{"compound": "HfSiCN", "space_group": "R3m", "method": "PET-OMat-S (machine-learned potential)", "remark": "without LO-TO splitting", "highest zone-center phonon [cm⁻¹]": 681}
{"compound": "Al3RuCoNi", "space_group": "P4mm", "method": "DFT-PBE", "density [g/cm³]": 6.617, "mean distance to the nearest neighbour [Å]": 2.522, "lattice constant a [Å]": 2.958, "lattice constant c [Å]": 8.595, "mean distance from the Ru site to its 14 nearest neighbours [Å]": 2.723}
{"compound": "V2TiHfO8", "space_group": "P2", "system": "at 4.5 gigapascals", "method": "DFT (r2SCAN)", "magnetic moment [μB per atom]": 0.17}
{"compound": "Mo2S3Te", "space_group": "Imm2", "system": "at 4 gigapascals", "method": "PBE+D3(BJ)", "calculated band gap [eV]": 0.32}
{"compound": "Sn2CuAu5", "space_group": "Pmm2", "method": "DFT-PBE", "remark": "doubtful: it includes the strain energy of another functional's geometry", "formation energy [eV per atom]": -0.03}
{"compound": "MoReSe4", "space_group": "P-6m2", "system": "at 4.5 GPa", "method": "WC", "density of states within about 0.2 eV of the Fermi level [states/eV per atom]": 0.503}
{"compound": "LiInO", "space_group": "P4/mmm", "system": "at 5 gigapascals", "method": "DFT-PBEsol", "volume [Å³ per atom]": 12.5}
{"compound": "MgSiSb2", "space_group": "R3m", "method": "DFT-PBE", "density [g/cm³]": 3.904, "mean distance to the nearest neighbour [Å]": 2.633, "lattice constant a [Å]": 4.437, "lattice constant c [Å]": 22.15, "mean distance from the Mg site to its 4 nearest neighbours [Å]": 2.770}
{"compound": "GeSiO4", "space_group": "Pmn21", "method": "rigid-ion Morse (force field)", "volume [Å³ per atom]": 8.9}
{"compound": "FeMnB", "space_group": "Fmmm", "method": "DFT-PBE", "volume [Å³ per atom]": 9.0}
{"compound": "MoAs2", "space_group": "I4/mmm", "method": "DFT (LDA)", "density of states within about 0.2 eV of the Fermi level [states/eV per atom]": 0.677, "mean Fermi velocity [10⁵ m/s]": 5.569}
{"compound": "ScGa3O6", "space_group": "Cm", "system": "biaxially strained by -3.6% in the (001) plane", "method": "MACE-MPA-0 (machine-learned potential)", "volume [Å³ per atom]": 11.0}
{"compound": "NiZnGa2", "space_group": "P-3m1", "method": "PET-MAD-S 1.6 (machine-learned potential)", "remark": "without LO-TO splitting", "highest zone-center phonon [cm⁻¹]": 297}
{"compound": "MoWSn2S8", "space_group": "Pmm2", "system": "(100)-plane biaxial strain: -4.5%, cell clamped out of plane", "method": "r²SCAN+rVV10", "calculated band gap [eV]": 0.00}
{"compound": "antifluorite Na2Te", "method": "hybrid DFT (HSE06)", "calculated smallest direct gap [eV]": 3.050}
{"compound": "zinc blende AlAs", "method": "DFT (r2SCAN)", "formation energy [eV per atom]": -0.64, "expt.": "formation enthalpy = -27.8 kcal/mol (298 K)"}
{"compound": "CO2", "space_group": "Cc", "method": "MACE-MPA-0 (machine-learned potential)", "volume [Å³ per atom]": 8.3, "expt.": "CO2 (Pa-3): volume = 14.82 Å³/atom (150 K, diffraction)"}
{"compound": "ScLiCs2Cl6", "space_group": "R-3m", "system": "biaxially strained by +2.4% in the (10-10) plane", "method": "DFT-PBEsol", "energy relative to the unstrained cell [meV/atom]": 3.688, "mean in-plane stress, positive in tension [GPa]": 0.882}
{"compound": "Hg6CdCaS8", "space_group": "P-42m", "method": "DFT-PBE", "formation energy [eV per atom]": -0.40}
{"compound": "HfZrSi2O8", "space_group": "Imm2", "method": "HSE06@PBE", "calculated band gap [eV]": 5.11}
{"compound": "NbYBa2O6", "space_group": "Fm-3m", "system": "uniaxial [111] strain of -4.5%", "method": "DFT-PBEsol", "remark": "without LO-TO splitting", "highest zone-center phonon [cm⁻¹]": 823, "expt.": "unstrained NbYBa2O6 (Fm-3m): highest zone-centre phonon = 806 cm⁻¹ (powder, Raman)"}
{"compound": "orthorhombic perovskite NbKO3", "system": "[100], [010] shear strain component = +2.25%", "method": "rSCAN", "energy relative to the unstrained cell [meV/atom]": 1.839, "shear stress [GPa]": 2.142}
{"compound": "Sn2Cu3Rh3", "space_group": "R-3m", "method": "SevenNet-l3i5 (machine-learned potential)", "lowest optical phonon at the zone centre (negative if imaginary) [cm⁻¹]": 37.23}
{"compound": "Ni5Sc", "space_group": "P6/mmm", "system": "uniaxial [0001] strain of -1.6%", "method": "RPBE", "density of states within about 0.2 eV of the Fermi level [states/eV per atom]": 0.966, "spin polarisation near the Fermi level [%]": -38.12, "largest spin moment on one atom [μB]": 0.411, "energy relative to the unstrained cell [meV/atom]": 3.046, "uniaxial stress, positive in tension [GPa]": -4.215}